With optB88-vdW, we obtain for stannite-type Cu2CoSnS4 a cell volume per atom of 20 Å3/atom. When it is measured, the volume is 19.63 Å³/atom (diffraction). Calculations on EuTiO3 (Pm-3m) with PBE+D3 yield a cell volume per atom of 12 Å3/atom. In experiments on it, the volume is 11.91 Å³/atom (diffraction). With HSE06+D3, we obtain for γ-CuBr (F-43m) a cell volume per atom of 22 Å3/atom. Measurements on it find a volume of 23.09 Å³/atom (diffraction). With BEEF-vdW, we obtain for delta-NbNi3 a cell volume per atom of 13 Å3/atom. As measured, it has a volume of 12.44 Å³/atom (diffraction). With rev-vdW-DF2, we obtain for CsLu7Se11 (Cmce) a cell volume per atom of 28 Å3/atom. As measured, CsLu7Se11 (Cmce) has a volume of 28.19 Å³/atom (293 K, diffraction). Calculations on alpha-BiB3O6 with r2SCAN+rVV10 yield a cell volume per atom of 11 Å3/atom. Experiment gives it a volume of 11.13 Å³/atom (diffraction). With optB86b-vdW, we obtain for perovskite RbCoF3 a cell volume per atom of 14 Å3/atom. With AM05, we obtain for perovskite NaMnF3 a cell volume per atom of 13 Å3/atom. Measurements on it find a volume of 12.76 Å³/atom (diffraction). With optB86b-vdW, we obtain for clinopyroxene LiCrGe2O6 (P2_1/c) a cell volume per atom of 11 Å3/atom. As measured, it has a volume of 10.79 Å³/atom (295 K, diffraction). With MS2, we obtain for orthorhombic PtSi (Pnma) a cell volume per atom of 15 Å3/atom. Experimentally, it has a volume of 14.79 Å³/atom (diffraction). Calculations on Ba2V4Te3O18 (C2/c) with revPBE+D3 yield a cell volume per atom of 15 Å3/atom. Measurements on it find a volume of 15.09 Å³/atom (293 K, diffraction). Calculations on Zn2MoO4(SeO3) (P2_1) with PBE0 yield a cell volume per atom of 14 Å3/atom. In the lab, Zn2MoO4(SeO3) (P21) shows a volume of 13.87 Å³/atom (293 K, diffraction).